Calculations on KSrCO₃F [P6̄m2] (-2% isotropic strain within the (0001) plane) with HSE06@PBE yield a calculated E_gap of 5.92 eV. Measurements on unstrained KSrCO3F (P-6m2) find an optical gap of 6.36 eV (single crystal, UV transmission cut-off wavelength).
Calculations on SnGe2Si3N8 [C2/m] (+3.6% uniaxial strain along [100]) with HSE06@PBE yield a calculated E_gap of 2.16 eV.
With SCAN, we obtain for YNbO₄ [P2₁/c] a calculated E_gap of 2.61 eV. In the lab, YNbO4 (C2/c) shows an optical gap of 4.1 eV (absorbance spectrum).
With DFT (PBEsol), we obtain for Ca₂ZrTiO₆ [P4/mmm] a calculated E_gap of 1.57 eV.